Simulation summary

Formula	Symmetry	Case	Functional	Remark	Result	expt.
Mg₈Ag₈Zn₁₅Ga	#119	-	r²SCAN	-	lattice parameter a 8.096 Å; c lattice constant 15.72 Å	-
CaCu2Al2	I4/mmm	Ge substituting for Al, 1 in 10	PBEsol	-	DOS near EF (about ±0.4 eV) 0.466 states/eV per atom	-
(11-20)-oriented Hf₄C₂AsSe surface	#187	6.8 Å film	HSE06	doubtful: it includes the strain energy of another functional's geometry	surface energy σ 2.3 J m-2	-
(001)-oriented CaCuO₂ surface	#63	7.7 Å film	PBEsol+DMFT	-	largest screened d-shell local moment in the paramagnetic phase 0.000 μ_B; largest equal-time local magnetic moment of any d shell 0.864 μ_B	-
RuIr2Cu2Al4	C2	Mn substituting for Ru, 1 in 4	BEEF-vdW	-	DOS near EF (about ±0.4 eV) 0.625 states/eV per atom; spin polarization near EF 4.55 %; net spin magnetic moment per cell 3.218 μ_B; max. atomic spin moment ms 2.091 μ_B	-
Ag₂Al	#10	-	PBEsol	-	volume per atom 16 A^3/atom	-
(100)-oriented UAs₂ surface	#129	7.8 Å film	PBEsol	-	calculated energy gap 0.0 eV	bulk UAs2 (P4/nmm): band gap 0 eV (a metal, no gap)
MgZnTe2	Pmn21	-	r²SCAN	-	bulk modulus B0 43 GPa	-
beta-RbCrCl3	C2/m	(100) surface, 12.0 Å film	r²SCAN	not the ground state	total magnetic moment per atom 0.8 μB per atom	-
SnSbTe₃	#11	substitutional P impurity at the Sb site, 1 in 8	r²SCAN+rVV10	-	DOS near EF (about ±0.4 eV) 0.386 states/eV per atom	-
Nb₁₂Ga₆B₅C	#162	-	PBEsol	-	ΔEf -0.5 eV atom⁻¹	-
FeRu₃Co₂Ni₂	#42	-	PET-OMat-S (machine-learned potential)	-	G_VRH 104.3 GPa; Young's modulus (Voigt–Reuss–Hill average) 261.5 GPa; highest phonon frequency at q = 0 for the cell used in the calculation 245.4 cm-1; mixing energy relative to Ru₂CoNi and Fe₂CoNi in the Pmmm structure 3.666 meV per atom; νH 0.253; polycrystalline longitudinal sound velocity 5.551 km/s	-
TaVMoRu	#99	neutral vacant vanadium site, 32-atom cell, from the pure elements	r²SCAN	-	defect formation energy 3.5 eV	-
(110)-oriented YAlC surface	#63	16.2 Å film	HSE06	-	WF 3.2 eV	-
RbYIn₂I₆	#146	neutral vacant I site (2-fold site), 30-atom cell	PBEsol	-	net spin magnetic moment per cell 1 μ_B; max. atomic spin moment ms 0.148 μ_B	-
MgAg2Cu	I4/mmm	(100) surface, 8.0 Å film	r²SCAN	-	WF 4.0 eV	-
Pd₃Au₂Al	#12	neutral vacant Au site (site 3 of 3), 36-atom cell	HSE06	-	DOS near EF (about ±0.4 eV) 0.225 states/eV per atom	-
Mg₆Ga₅Al	#71	-	r²SCAN	-	lattice parameter a 4.248 Å; lattice parameter b 8.158 Å; c lattice constant 12.79 Å	-
AuAgTe4	P2/c	neutral Ag vacancy, 24-atom cell, from the pure elements	PBEsol	-	defect formation energy 0.7 eV	-
4H-SnS₂	#186	-	vdW-DF	-	calculated largest gap near EF 1.066 eV; calculated HOMO-LUMO gap 1.066 eV	band gap 2.22 eV (4-layer polytype, optical absorption)
(100)-oriented RbSnCl₃ surface	#11	10.9 Å film	HSE06	-	electron affinity (EA) 2.3 eV	-
NbS₂F₂	#2	neutral vacant Nb site, 30-atom cell, from the pure elements	r²SCAN+rVV10	-	defect formation energy 6.1 eV	-
SrRh6As4	P-6m2	neutral As-on-Rh antisite (12-fold site), 33-atom cell, from the pure elements	MACE-MPA-0 (machine-learned potential)	-	defect formation energy 2.2 eV	-
GaVO4	Cmcm	(110) surface, 9.2 Å film	r²SCAN+rVV10	-	electron affinity (EA) 3.8 eV	-